First-principles data

Q: What does r2SCAN+rVV10 give for CsBeVO4 (P6_3, hexagonal)?
A: The formation energy per atom is -2.71 eV atom⁻¹.

Task: estimate the HSEsol result for LuScCl3 (C2/m, monoclinic).
Answer: formation energy per atom -1.95 eV atom⁻¹

Task: estimate the r²SCAN result for Fe4Rh (I4/m, tetragonal).
Answer: formation energy per atom -0.12 eV atom⁻¹

Task: estimate the r²SCAN result for UPt2Ge2 (P4/nmm, tetragonal).
Answer: formation energy per atom -0.75 eV atom⁻¹

Q: What does r2SCAN+D4 give for dimorphite (As4S3) (Pnma, orthorhombic)?
A: The formation energy per atom is -0.13 eV atom⁻¹.

Q: What does r²SCAN give for HoGa3 (R-3m, rhombohedral)?
A: The formation energy per atom is -0.56 eV atom⁻¹.

Task: estimate the r²SCAN result for Mn6NiZnC2 (Fm-3m, cubic).
Answer: formation energy per atom -0.07 eV atom⁻¹

Task: estimate the r2SCAN+U result for Sr2BiFeO6 (Fm-3m, cubic).
Answer: formation energy per atom -2.15 eV atom⁻¹

Q: What does r²SCAN give for LaCoO3 (Pnma)?
A: The formation energy per atom is -2.54 eV atom⁻¹.
Experimentally, LaCoO3 (R-3c) has a formation enthalpy of -1232 kJ/mol, or -2.554 eV/atom (powder, 298.15 K, acid solution calorimetry).

Q: What does r²SCAN give for Th2Mn2I (Cmcm, orthorhombic)?
A: The formation energy per atom is -0.33 eV atom⁻¹.

Task: estimate the r²SCAN result for L12-ordered Mn3Ir.
Answer: formation energy per atom -0.36 eV atom⁻¹

Q: What does r2SCAN+rVV10 give for Cs2MnFeCl6 (P-3m1, trigonal)?
A: The formation energy per atom is -1.88 eV atom⁻¹.

Q: What does r²SCAN give for SrOs2Sb2 (I4/mmm, tetragonal) (spin-unpolarized)?
A: The formation energy per atom is -0.10 eV atom⁻¹.

Task: estimate the r²SCAN result for Ta6Co7 (R-3m).
Answer: formation energy per atom -0.13 eV atom⁻¹

Q: What does r²SCAN give for Fe5O8 (C2/m, monoclinic)?
A: The formation energy per atom is -1.57 eV atom⁻¹.

Task: estimate the r²SCAN result for ScCrH4 (P4/mmm, tetragonal).
Answer: formation energy per atom -0.36 eV atom⁻¹

Q: What does HSE give for BiBO3 (P2_13, cubic)?
A: The formation energy per atom is -1.82 eV atom⁻¹.

Task: estimate the r²SCAN result for K3Cr4S8 (R-3m, rhombohedral).
Answer: formation energy per atom -1.05 eV atom⁻¹

Q: What does r²SCAN give for LiMgIr (Pnma)?
A: The formation energy per atom is -0.17 eV atom⁻¹.

Task: estimate the r²SCAN result for Li2Pd5F12 (Immm, orthorhombic).
Answer: formation energy per atom -1.73 eV atom⁻¹

Q: What does r2SCAN+rVV10 give for Mg2MnAl2N5 (C2, monoclinic)?
A: The formation energy per atom is -1.04 eV atom⁻¹.

Q: What does r²SCAN give for TaW2Os (P4_2/mmc, tetragonal)?
A: The formation energy per atom is -0.10 eV atom⁻¹.

Q: What does r²SCAN give for LiV2HO2 (P-3m1, trigonal)?
A: The formation energy per atom is -1.83 eV atom⁻¹.

Q: What does GGA-PBE give for SrAs3 (C2/m, monoclinic)?
A: The formation energy per atom is -0.61 eV atom⁻¹.

Q: What does HSEsol give for K2GeF6 (P63mc)?
A: The formation energy per atom is -2.90 eV atom⁻¹.
As measured, K2GeF6 (P-3m1) has a formation enthalpy of -2603 kJ/mol (298 K).

Task: estimate the r²SCAN result for La4Si2Bi (I4/mmm, tetragonal).
Answer: formation energy per atom -0.65 eV atom⁻¹

Task: estimate the r²SCAN result for ZrPt2Cu (Pmmn, orthorhombic).
Answer: formation energy per atom -0.90 eV atom⁻¹

Task: estimate the r²SCAN result for CaCdC (F-43m, cubic).
Answer: formation energy per atom 0.34 eV atom⁻¹

Task: estimate the r²SCAN result for NaCuFe2S4 (Cm, monoclinic).
Answer: formation energy per atom -0.68 eV atom⁻¹

Q: What does r²SCAN give for AgBaLaTe3 (Cmcm, orthorhombic)?
A: The formation energy per atom is -1.57 eV atom⁻¹.

Task: estimate the r2SCAN+U result for MnSnO4 (P2_1/c, monoclinic).
Answer: formation energy per atom -1.86 eV atom⁻¹

Q: What does r2SCAN+rVV10 give for Sr2AgSb (Fm-3m, cubic)?
A: The formation energy per atom is -0.80 eV atom⁻¹.